When TaSbO5 in P4/nmm is calculated with PBEsol, the volume is 14 Å³ per atom.
We ran HSE06 on BaCuAgSnS3Se in P1 and found that its mean distance from Cu to its 5 nearest neighbours is 2.727 Å.
We ran PET-MAD-S 1.6 (machine-learned potential) on Sn2Si3C3 in Pm (-0.5% biaxial strain parallel to (100)) and found that its energy relative to the unstrained cell is 0.848 meV/atom and its mean in-plane stress, positive in tension is -1.082 GPa.
When Na2InAlS4 in I-4 is calculated with PBEsol+D3(BJ) (remark: doubtful: it relaxed to a cell whose proportions differ from the given one's by over 8%), the calculated band gap is 2.6 eV.
We ran PET-OMat-S (machine-learned potential) on the gallium aluminum arsenide GaAl2As3 in Imm2 (under an applied pressure of 2 GPa) and found that its mean lattice thermal conductivity at 300 K is 41.20 W/(m K) and its mean lattice thermal conductivity at 300 K with a single isotope of each element is 41.64 W/(m K).
We ran AM05 on ordered Sn0.4Si0.6 in R3m and found that its density of states within about 0.2 eV of the Fermi level is 0.028 states/eV per atom.
We ran r²SCAN on Zr2Si (dizirconium silicide) in I4/mcm and found that its density of states within about 0.2 eV of the Fermi level is 0.463 states/eV per atom, its shear modulus (Hill average) is 96.67 GPa, its Young's modulus (Hill average) is 233.0 GPa, its elastic constant C11 is 242.2 GPa, its elastic constant C12 is 74.55 GPa and its elastic constant C13 is 74.76 GPa.
When the hafnium titanium carbide HfTi2C3 in P-3m1 is calculated with optB88-vdW, the volume is 13 Å³ per atom.
When MnNi2 in Fd-3m is calculated with r²SCAN (remark: not the ground state), the formation energy is -0.2 eV per atom.
We ran r²SCAN on the cesium sodium zinc fluoride Cs2NaZnF6 in Fm-3m (under an applied pressure of 4 GPa) and found that its lowest optical phonon at the zone centre (negative if imaginary) is 88.21 cm⁻¹.
When Ra2ZnSeO6 in Fm-3m is calculated with AM05+U (remark: without LO-TO splitting), the highest zone-center phonon frequency is 567 cm⁻¹.
When MnPtF6 in R-3 is calculated with r²SCAN, the largest spin moment on one atom is 4.252 μB.
When Pb4SnSTe4 in R-3m (+2% biaxial strain parallel to (10-10)) is calculated with HSE06, the strain normal to the (10-10) plane is -1.681 %.
We ran sX-LDA on MgCd2ZnO4 in R3m and found that its calculated smallest direct gap is 1.383 eV.
When HgCu4 in I4/m (+1% uniaxial strain along [110]) is calculated with SG4, the density of states within about 0.2 eV of the Fermi level is 0.286 states/eV per atom, the energy relative to the unstrained cell is 0.223 meV/atom and the uniaxial stress, positive in tension is 0.778 GPa.
We ran PET-OMat-S (machine-learned potential) on Ba2PBr in R-3m (in the Ba2PCl lattice) (remark: without LO-TO splitting) and found that its highest zone-center phonon frequency is 214 cm⁻¹.
We ran HSE06+D3 on ZrCl4 (zirconium(IV) chloride) in I-42m (under an applied pressure of 2 GPa) and found that its calculated smallest direct gap is 5.632 eV.
We ran PBEsol+DMFT on the zirconium tantalum vanadium silicide ZrTa2VSi2 in Cm and found that its calculated band gap is 0.0 eV.
When MoAlOCl4 in C2 (in the MoTlOCl4 lattice) is calculated with rVV10, the net magnetic moment is 0.4 μB per atom.
When NaHfZrN3 in C2/m is calculated with r²SCAN, the density is 7.261 g/cm³, the mean distance to the nearest neighbour is 2.228 Å, the lattice constant a is 17.58 Å, the lattice constant b is 3.258 Å, the lattice constant c is 5.644 Å and the β of the conventional cell is 108.7 °.
When AcLuO2Se in C2/m is calculated with r²SCAN, the mean distance from Ac to its 4 nearest neighbours is 2.504 Å and the mean distance from Lu to its 4 nearest neighbours is 2.259 Å.
We ran EAM (force field) on MoCuAl4 intermetallic in I4/mmm and found that its volume is 20 Å³ per atom.
When hcp Ru in P63/mmc is calculated with vdW-DF-cx, the volume is 14 Å³ per atom. Experimentally, it has a volume of 13.57 Å³/atom (diffraction).
When ordered Sr0.25Ca0.75S in P4/mmm (uniaxial strain ε = -1.5% along [110]) is calculated with r2SCAN+D3(BJ), the volume is 24 Å³ per atom.
When the sodium gallium arsenide NaGaAs in C2/m is calculated with HSE06, the lowest optical phonon at the zone centre (negative if imaginary) is 83.41 cm⁻¹.
When CsRbNiO2 in Cmcm is calculated with HSE06, the net magnetic moment is 0.4 μB per atom.
When Pb2SnS2Te in P3m1 is calculated with r²SCAN, the calculated band gap is 0.5 eV.
When the lanthanum indium silicide LaInSi2 in P-3m1 (-3% biaxial strain parallel to (11-20)) is calculated with r²SCAN, the lattice constant a is 4.252 Å, the lattice constant c is 11.43 Å, the density is 5.591 g/cm³, the mean distance to the nearest neighbour is 2.665 Å, the shortest distance from Si to its first shell of neighbours is 2.412 Å and the longest distance from Si to its first shell of neighbours is 3.165 Å.
We ran MACE-MPA-0 (machine-learned potential) on SrHg3Ga intermetallic in I4mm (remark: without LO-TO splitting) and found that its highest zone-center phonon frequency is 145 cm⁻¹.
When Mg5SSeTe3 in R3m is calculated with r²SCAN, the hole mass (harmonic mean over directions) is 0.564 m_e.
When ScTiCu2 in Pmma is calculated with SevenNet-l3i5 (machine-learned potential) (remark: doubtful), the bulk modulus is 112 GPa.
We ran PBEsol on the cadmium mercury zinc selenide Cd2HgZnSe4 in P-4m2 (remark: doubtful: the gap is so narrow that the bands may be crossed or inverted) and found that its calculated band gap is 0.1 eV.